Ca3ScCoO6 (space group R-3c), Ir substituting for Co, 1 in 4 by r²SCAN -> unit-cell edge length a 9.173 Å, c lattice constant 10.59 Å, ⟨d⟩ from the doped site to its 6 NNs 2.049 Å, volumetric strain based on volume per atom 1.625 %
HfZrSSe3 (space group Cm) by r²SCAN+D3(BJ) -> unit-cell edge length a 13.85 Å, length of lattice vector b 3.734 Å, c lattice constant 6.465 Å, calculated density 6.049 g/cc, avg. NN distance rNN 2.606 Å, β (conventional cell) 117.8 °
rhombohedral LaIr2PdAl4 (space group R-3m), substitutional Cd impurity at the Al site (CdAl) (13-fold site), 1 in 16 by r²SCAN -> unit-cell edge length a 4.259 Å, c lattice constant 27.24 Å, ⟨d⟩ from the doped site to its 13 NNs 2.848 Å, volumetric strain based on volume per atom 1.047 %
Fe2Pt5Ge (space group Pbam), Bi substituting for Ge, 1 in 4 by PBEsol -> unit-cell edge length a 5.463 Å, length of lattice vector b 10.95 Å, c lattice constant 3.902 Å, ⟨d⟩ from the doped site to its 12 NNs 2.834 Å, volumetric strain based on volume per atom 2.460 %
YPSe4, nanosheet by r²SCAN -> unit-cell edge length a 6.685 Å, length of lattice vector b 6.913 Å, vertical height h between the lowest and highest atoms 5.503 Å
rhombohedral Ga6Al2NP7 (space group R3m), substitutional S impurity at the P site (SP) (site 3 of 7), 1 in 21 by r²SCAN -> unit-cell edge length a 3.798 Å, c lattice constant 74.32 Å, ⟨d⟩ from the doped site to its 4 NNs 2.432 Å, volumetric strain based on volume per atom 0.681 %
orthorhombic MoPt2Si3 (space group Pmc21) by r²SCAN -> unit-cell edge length a 3.485 Å, length of lattice vector b 9.207 Å, c lattice constant 5.504 Å [observed: a = 3.484, b = 9.151, c = 5.482 Å (293 K, diffraction, on the paper's own axes)]
InAl5N3As3 (space group Cm) by r²SCAN -> unit-cell edge length a 13.32 Å, length of lattice vector b 3.628 Å, c lattice constant 8.568 Å, β (conventional cell) 104.6 °
CaPd4P2 (space group P42/mnm), La substituting for Ca, 12.5% La by r²SCAN -> unit-cell edge length a 7.831 Å, c lattice constant 3.687 Å, ⟨d⟩ from the doped site to its 20 NNs 3.312 Å, volumetric strain based on volume per atom 0.586 %
MgTeMoO6, sheet by r²SCAN -> unit-cell edge length a 5.002 Å, length of lattice vector b 5.299 Å, vertical height h between the lowest and highest atoms 7.585 Å
MnAuZn6 (space group P4/mmm), Ag substituting for Zn (next to 4 Mn and 8 Zn), 8.33% Ag by PBEsol -> unit-cell edge length a 3.953 Å, c lattice constant 7.249 Å, ⟨d⟩ from the doped site to its 12 NNs 2.709 Å, volumetric strain based on volume per atom 1.806 %
tetragonal Ti5Ga3 (space group I4/mcm) by r²SCAN -> unit-cell edge length a 10.23 Å, c lattice constant 4.955 Å, calculated density 5.749 g/cc, avg. NN distance rNN 2.641 Å, minimum atomic pair distance r_min 2.478 Å [observed: a = 10.218 Å (D8_m (W5Si3 type))]